Calculated properties

According to DFT (PBE), TaNbB4 [P6/mmm] has a volume of 9.2 Å³ per atom. At the r2SCAN meta-GGA level, hexagonal Rh<sub>2</sub>TlBi [P-6m2] shows a volume of 20.6 Å³ per atom. According to r²SCAN+rVV10, tetragonal RaAl<sub>2</sub>Te<sub>4</sub> [I422] has a volume of 36.6 Å³ per atom. According to r2SCAN meta-GGA, monoclinic HfTa<sub>3</sub>VC<sub>5</sub> [Cm] has a volume of 11.1 Å³ per atom. According to r2SCAN meta-GGA, orthorhombic SrPdIn<sub>2</sub> [Cmcm] has a volume of 24.7 Å³ per atom. According to r2SCAN meta-GGA, trigonal Re<sub>2</sub>Ni<sub>3</sub>Ge [P-3m1] has a volume of 12.6 Å³ per atom. According to r2SCAN meta-GGA, monoclinic Ti<sub>2</sub>VC<sub>2</sub> [C2/m] has a volume of 11.6 Å³ per atom. According to r2SCAN meta-GGA, orthorhombic ZrAg [Cmcm] has a volume of 19.9 Å³ per atom. In the lab, ZrAg (P4/nmm) shows a volume of 19.85 Å³/atom (diffraction). According to r2SCAN meta-GGA, trigonal Sr<sub>3</sub>Mg<sub>9</sub>As<sub>8</sub> [P-3m1] has a volume of 24.2 Å³ per atom. According to r2SCAN meta-GGA, orthorhombic iridium disulphide [Pnma] has a volume of 17.5 Å³ per atom. According to r²SCAN+U, tetragonal lithium cobalt orthosilicate [I-4] has a volume of 10.3 Å³ per atom. According to r²SCAN+U, rhombohedral KTl<sub>3</sub>CrF<sub>5</sub> [R-3m] has a volume of 20.4 Å³ per atom. At the DFT (PBE) level, orthorhombic V<sub>3</sub>OS [Cmcm] shows a volume of 11.2 Å³ per atom. At the r2SCAN meta-GGA level, AgCoTiS4 [Imma] shows a volume of 18.1 Å³ per atom. At the r2SCAN meta-GGA level, orthorhombic YMoN<sub>3</sub> [Pnma] shows a volume of 14.7 Å³ per atom. According to r2SCAN meta-GGA, rhombohedral chromium(III) nitride [R-3m] has a volume of 8.9 Å³ per atom. Experimentally, CrN (Fm-3m) has a volume of 8.92 Å³/atom (diffraction).